HfZrC (P3m1), oxygen substitutional on carbon, 1 in 9 by r2SCAN meta-GGA → unit-cell edge length a 3.298 Å, unit cell dimension c 5.343 Å, average bond length at the dopant site (6 nearest neighbors) 2.303 Å, volume change per atom -1.046 %
Ca2MnSbO6 (P21/m), zinc substitutional on manganese, 1 in 4 by r2SCAN meta-GGA (remark: not the ground state) → unit-cell edge length a 5.424 Å, lattice constant b 7.709 Å, unit cell dimension c 5.555 Å, average bond length at the dopant site (4 nearest neighbors) 2.082 Å, volume change per atom -1.105 %
CuO (I4/m), aluminum substitutional on copper, 1 in 16 by r2SCAN meta-GGA → unit-cell edge length a 6.833 Å, unit cell dimension c 3.895 Å, average bond length at the dopant site (4 nearest neighbors) 1.855 Å, volume change per atom 0.652 %
1T-TiTe2, germanium substitutional on titanium, 1 in 9 by r²SCAN+D3(BJ) → unit-cell edge length a 3.823 Å, unit cell dimension c 6.487 Å, average bond length at the dopant site (6 nearest neighbors) 2.826 Å, volume change per atom 1.302 %
MnFe4 (R-3m) by DFT (PBEsol) → unit-cell edge length a 3.932 Å, unit cell dimension c 12.06 Å
CdHgS2 (I-42d), zinc substitutional on cadmium, 1 in 8 by r2SCAN meta-GGA → unit-cell edge length a 5.868 Å, unit cell dimension c 11.75 Å, average bond length at the dopant site (4 nearest neighbors) 2.360 Å, volume change per atom -1.657 %
MoAl (Fd-3m), zinc substitutional on aluminum, 1 in 16 by r2SCAN meta-GGA → unit-cell edge length a 6.198 Å, average bond length at the dopant site (8 nearest neighbors) 2.674 Å, volume change per atom -0.031 %
SrAg2Te2 (I4/mmm) by r2SCAN meta-GGA → unit-cell edge length a 4.278 Å, unit cell dimension c 15.23 Å
InCu7O4 (C2/m), N substituting for O (3-fold site), 8.33% N by r2SCAN meta-GGA → unit-cell edge length a 6.308 Å, lattice constant b 5.942 Å, unit cell dimension c 9.028 Å, average bond length at the dopant site (3 nearest neighbors) 1.834 Å, volume change per atom -1.891 %
CuAl2AsSe2 (I-4m2), bromine substitutional on selenium, 1 in 10 by r2SCAN meta-GGA → unit-cell edge length a 3.967 Å, unit cell dimension c 17.00 Å, average bond length at the dopant site (4 nearest neighbors) 2.735 Å, volume change per atom 1.212 %
kyanite (Al2SiO5) by HSE06 hybrid DFT → unit-cell edge length a 5.572 Å, lattice constant b 7.126 Å, unit cell dimension c 7.851 Å [experiment: a = 7.126, b = 7.852, c = 5.572 Å (single crystal, single-crystal X-ray diffraction, on the paper's own axes)]
Hf2ZrCr2N5 (R-3m) by DFT (PBEsol) → unit-cell edge length a 3.118 Å, unit cell dimension c 36.87 Å
Cs2LiPO4 (Cmc21) by r2SCAN meta-GGA → unit-cell edge length a 5.833 Å, lattice constant b 12.10 Å, unit cell dimension c 8.036 Å
Fe8Ga (Immm) by DFT (PBEsol) → unit-cell edge length a 2.806 Å, lattice constant b 8.417 Å, unit cell dimension c 8.420 Å, theoretical density 8.626 g cm⁻³, mean nearest-neighbour distance 2.397 Å, average nearest-neighbor distance around Ga (CN = 8) 2.471 Å
Al3C (R-3m), germanium substitutional on aluminum (12-fold site), 1 in 21 by r2SCAN meta-GGA → unit-cell edge length a 3.053 Å, unit cell dimension c 19.78 Å, average bond length at the dopant site (12 nearest neighbors) 2.972 Å, volume change per atom -0.190 %
Cu2BiO4 (C2/c), tin substitutional on bismuth, 1 in 4 by r2SCAN meta-GGA → unit-cell edge length a 8.007 Å, lattice constant b 9.687 Å, unit cell dimension c 5.711 Å, average bond length at the dopant site (8 nearest neighbors) 2.237 Å, volume change per atom -3.366 %
SrB2S4 (R-3), arsenic substitutional on sulfur (2-fold site), 1 in 24 by DFT (PBEsol) → unit-cell edge length a 8.613 Å, unit cell dimension c 21.30 Å, average bond length at the dopant site (2 nearest neighbors) 1.999 Å, volume change per atom -0.398 %
Ir2CoAl3 (P4/mmm) by r2SCAN meta-GGA → unit-cell edge length a 2.952 Å, unit cell dimension c 8.789 Å
VMo2TaS8 (Pmm2) by r²SCAN+rVV10 → unit-cell edge length a 3.218 Å, lattice constant b 12.19 Å, unit cell dimension c 5.584 Å
RuCu3Al6 (P3m1), lead substitutional on aluminum (site 1 of 6), 1 in 18 by r2SCAN meta-GGA → unit-cell edge length a 4.153 Å, unit cell dimension c 10.18 Å, average bond length at the dopant site (11 nearest neighbors) 2.871 Å, volume change per atom 2.502 %
BaCuO2 (P4/mmm), nitrogen substitutional on oxygen, 1 in 16 by r2SCAN meta-GGA → unit-cell edge length a 3.964 Å, unit cell dimension c 3.853 Å, average bond length at the dopant site (2 nearest neighbors) 1.906 Å, volume change per atom 0.452 %
Cr23C6-type Co23B6, germanium substitutional on cobalt (next to 3 B), 1 in 23 by r2SCAN meta-GGA → unit-cell edge length a 10.42 Å, average bond length at the dopant site (3 nearest neighbors) 2.226 Å, volume change per atom 1.513 %
OsOCl2 (Immm) by r²SCAN+D3(BJ) → unit-cell edge length a 3.591 Å, lattice constant b 3.686 Å, unit cell dimension c 11.12 Å, theoretical density 6.250 g cm⁻³, mean nearest-neighbour distance 2.117 Å, avg. interlayer spacing 5.563 Å [experiment: a = 3.575 Å (on the paper's own axes)]
MgCu2SnSe4 (I-4), Ga substituting for Sn, 1 in 4 by r2SCAN meta-GGA → unit-cell edge length a 5.709 Å, unit cell dimension c 11.59 Å, average bond length at the dopant site (4 nearest neighbors) 2.440 Å, volume change per atom -1.607 %
Mg2Cu3Ge (R-3m), arsenic substitutional on germanium, 1 in 4 by r2SCAN meta-GGA → unit-cell edge length a 5.026 Å, unit cell dimension c 12.00 Å, average bond length at the dopant site (6 nearest neighbors) 2.486 Å, volume change per atom 0.526 %
TaWMo2 (Imm2) by r2SCAN meta-GGA → unit-cell edge length a 3.187 Å, lattice constant b 4.499 Å, unit cell dimension c 9.037 Å
NbS2F2 (P-1) by r²SCAN+D3(BJ) → unit-cell edge length a 5.308 Å, lattice constant b 5.846 Å, unit cell dimension c 6.725 Å
CaTlTeI, sulfur substitutional on iodine in a sheet, 1 in 9 by r2SCAN meta-GGA → unit-cell edge length a 4.527 Å, separation of the outermost nuclei along the surface normal 5.540 Å, average bond length at the dopant site (3 nearest neighbors) 2.719 Å, ΔA_atom/A_atom -0.072 %
BaWO4 (C2/c), molybdenum substitutional on tungsten, 1 in 4 by r2SCAN meta-GGA → unit-cell edge length a 7.983 Å, lattice constant b 12.68 Å, unit cell dimension c 5.645 Å, average bond length at the dopant site (4 nearest neighbors) 1.777 Å, volume change per atom -0.126 %
Ta4AlC3 (P63/mmc) by r2SCAN meta-GGA → unit-cell edge length a 3.125 Å, unit cell dimension c 24.18 Å [experiment: a = 3.1, c = 24.1 Å (α)]
BaPd2Zn2 (Fmmm) by r2SCAN meta-GGA → unit-cell edge length a 6.594 Å, lattice constant b 6.180 Å, unit cell dimension c 10.27 Å, theoretical density 7.637 g cm⁻³, mean nearest-neighbour distance 2.723 Å, average nearest-neighbor distance around Pd (CN = 4) 2.560 Å
1T-VSe2 (P-3m1) by r²SCAN+D3(BJ) → unit-cell edge length a 3.401 Å, unit cell dimension c 6.078 Å [experiment: a = 3.36, c = 6.09 Å (1T)]